Task: estimate the GGA-PBEsol result for CoNi3Si4 (Pmc21) (-4.5% biaxial strain in the (001) plane).
Answer: volume 11.2 Å³/atom

Task: estimate the r²SCAN result for Nb2Pt2GeSi (Pmc21).
Answer: computed band-gap energy 0.00 eV

Task: estimate the PET-OMAD-S+D3(BJ) (machine-learned potential) result for C6H10ClNPbS2 (P-1).
Answer: formation energy from the elements -0.24 eV atom⁻¹

Q: What does MACE-MPA-0 (machine-learned potential) give for Ca7In3O2 (Cmmm)?
A: The volume is 24.3 Å³/atom.

Q: What does r²SCAN give for LiZrNiIn (P-43m)?
A: The volume is 16.7 Å³/atom.

Task: estimate the rMS-RPBEl result for ZnSnBr6 (R-3).
Answer: volume 31.1 Å³/atom

Q: What does SOGGA11-X give for LaPO4 (I41/a)?
A: The computed minimum vertical band gap is 9.361 eV.
In experiments on LaPO4 (P21/c), the optical gap is 8.0 eV (host exciton creation energy near 10 K).

Task: estimate the r²SCAN result for Hg4P2BrCl (I-4).
Answer: formation energy from the elements -0.25 eV atom⁻¹